1. Pb5C3Ge2 in I-4m2: WC theoretical band gap 0.00 eV
2. BaPbGa2Al2Se8 in P422: PET-MAD-S 1.6 (machine-learned potential) highest Γ-point phonon frequency of the simulation cell 400.9 1/cm, excess enthalpy over a mechanical mixture of P4/nbm PbGaAlSe4 and P4/nbm BaGaAlSe4 4.411 meV per atom
3. HfZr2Se3Te3 in P3m1, at 4.5 GPa: r2SCAN+D3(BJ) min. optical phonon freq. at Γ (imag. as negative) 29.85 1/cm
4. PdRhSc2 in P4/mmm: GGA-PBEsol V/N 16.8 Å³/atom
5. In2NbTi3 in P4/mmm, at 10 GPa: HISS+SOC min. optical phonon freq. at Γ (imag. as negative) 106.6 1/cm
6. Ti6O in P-31m, (11-20) in-plane biaxial strain of +2%: HSE density of states within about 0.2 eV of the Fermi energy 0.494 states/eV per atom, E_strained − E_unstrained 10.40 meV per atom, average in-plane normal stress (+ tensile, − compressive) 5.382 GPa
7. Zn3CuY3Si2 in P-62m: HSE (remark: doubtful: it includes the strain energy of another functional's geometry) heat of formation -0.65 eV/atom
8. GaBaH5 in F-43m: r²SCAN min. optical phonon freq. at Γ (imag. as negative) 112.6 1/cm
9. ZrCdN2 in R-3m: AM05 effective mass of electrons 0.82 mₑ
10. AuNiSr2P2 in P-6m2: HISS min. optical phonon freq. at Γ (imag. as negative) 70.81 1/cm
11. InZn2Mg4 in R-3m: LDA theoretical band gap 0.00 eV
12. ordered SnS0.5Se1.5 in Pm: LDA theoretical direct band gap 0.708 eV
13. Pd2AgZn in Fm-3m, at 16 GPa: optB88-vdW V/N 14.1 Å³/atom
14. CO2 in Pnma: r2SCAN+D3(BJ)-ATM V/N 14.1 Å³/atom [observed: CO2 (Pa-3): volume = 14.82 Å³/atom (150 K, diffraction)]
15. In2S2Te in Immm, lattice parameters set to Lu2S2Te values: optB88-vdW density of states within about 0.2 eV of the Fermi energy 0.397 states/eV per atom
16. Cu2CdSnS2Se2 in C2, +1.5% biaxial strain in the (001) plane, other dimensions held: r²SCAN (remark: without LO-TO splitting) ω_max(Γ) 308 1/cm